Simulation summary

crystal & space group & system & observed & method & remark & result \\
\hline
Ca3PI3 & Pm-3m & - & - & r2SCAN+rVV10 & - & density 3.81 g/cm³; energy above competing phases 120 meV/atom; cohesive energy 3.72 eV/atom \\
Ge: the Ge(001) surface with 3 P and 3 H added, structure ea8946 & - & - & - & r2SCAN meta-GGA & - & energy from the start -0.03 eV \\
MgCs2F4 & I4/mmm & - & - & r2SCAN meta-GGA & - & density 4.72 g/cm³; energy above competing phases 3 meV/atom; cohesive energy 4.28 eV/atom \\
LaSb2O4Cl & P4/mmm & - & - & HSE06 hybrid DFT & - & calculated band gap 1.50 eV \\
Cu3TlSe2 & C2/m & - & - & r2SCAN meta-GGA & - & volume 19.7 Å³ per atom \\
Al3USi & Cmmm & - & - & r2SCAN meta-GGA & - & formation energy -0.21 eV per atom \\
beryl (Be3Al2Si6O18) & - & - & band gap 8.9 eV (single crystal, 300 K, estimate from VUV reflection and luminescence excitation spectra) & r2SCAN meta-GGA & - & calculated band gap 6.14 eV \\
wurtzite magnesium telluride & - & - & band gap 3.49 eV (β, wurtzite, direct) & HSE06 hybrid DFT & - & calculated least direct gap 3.37 eV \\
Ba2AlTaO6 & Fm-3m & (210) surface & - & r2SCAN meta-GGA & - & surface energy 1.35 J/m² \\
Ni12DyB6 & R-3m & - & - & r2SCAN meta-GGA & - & density 8.28 g/cm³; energy above competing phases -28 meV/atom; states at Fermi level 0.47 per eV per atom \\
La2Pt2InPbGe2 & Immm & - & - & r2SCAN meta-GGA & - & volume 23.4 Å³ per atom \\
CFI-type SiO2 at 380 K and 1 bar & - & SF6 alone & - & VASP (PBE-D3) & - & heat of adsorption 37.5 kJ/mol; barrier through the crystal 0.969 RT \\
InTlBr4Cl2 & C2/m & - & - & HSE06 hybrid DFT & - & calculated band gap 2.66 eV \\
SnHf2N MAX phase & - & (10-12) face & - & r2SCAN meta-GGA & - & surface energy 1.45 J/m² \\
silicon (111) surface strained by −2% with iodine on two thirds of its sites and CN on the rest & - & - & - & our DFT code (LDA) & counted from the hydrogen-terminated face & added surface stress -0.936 N/m \\
Sn2Au3BaCs2 & R-3m & no spin & - & DFT (PBE) & - & formation energy -0.41 eV per atom \\